With hybrid DFT (HSE06), we obtain for Cd2Pb5Se2Te5 [R3m] a calculated band gap of 0.75 eV.
Calculations on beta-HgS with AM05 yield a volume of 26.0 Å³ per atom. Measurements on HgS (F-43m) find a volume of 25.05 Å³/atom (diffraction).
With MS-B86bl, we obtain for Cu3Ni4 [I4/mmm] (remark: doubtful: it includes the strain energy of another functional's geometry) a formation energy of 0.10 eV per atom.
Calculations on SnAlLiSc [Pmmm] with HSE12s (remark: without LO-TO splitting) yield a highest zone-center phonon of 369 cm⁻¹.
With sX-LDA, we obtain for Al2AgCuS3Te [Cm] a calculated band gap of 1.63 eV.
Calculations on BaYAgTe3 [Cmcm] with PET-OMAD-S (machine-learned potential) yield a volume of 31.1 Å³ per atom. When BaYAgTe3 (Cmcm) is measured, the volume is 31.42 Å³/atom (diffraction).
With DFT (r2SCAN), we obtain for Sn3NbS5Se3 [Cm] a mean distance from the Nb site to its 6 nearest neighbours of 2.540 Å.
Calculations on Ti2Hf2N [Cmmm] with PBEsol+DMFT yield a largest lasting moment of a d shell in the paramagnet of 0.162 μB, a largest instantaneous moment of a d shell of 1.605 μB and a mass enhancement of the quasiparticles of 1.178.